We ran SCAN on HfTi2MoN4 in P3m1 (at 1.5 GPa) and found that its calculated bandgap is 0.0 eV.
When In4Al2B2Sb3As5 in C2 is calculated with HSE, the calculated bandgap is 0.6 eV.
When NiFe in P4mm is calculated with PW91, the calculated bandgap is 0.0 eV.
When BeSiAs2 in R3m is calculated with revTPSS (remark: doubtful: the gap is so narrow that the bands may be crossed or inverted), the calculated bandgap is 0.1 eV.
When MgPbO3 in R3c is calculated with GW (G₀W₀@PBE), the calculated bandgap is 1.8 eV.
When alpha-NiS in P63/mmc (+2% biaxial strain in the (0001) plane) is calculated with GGA-PBE, the calculated bandgap is 0.0 eV. In the lab, unstrained NiS (hexagonal NiAs-type, low-temperature phase, P63/mmc) shows a band gap of 0.15 eV (single crystal, optical reflectivity).
When zinc-blende indium monophosphide is calculated with WC, the calculated bandgap is 0.3 eV. Experiment gives it a band gap of 1.34 eV (zinc blende, 300 K).
When Al4P2AsSb in Pmm2 is calculated with PW91, the calculated bandgap is 0.5 eV.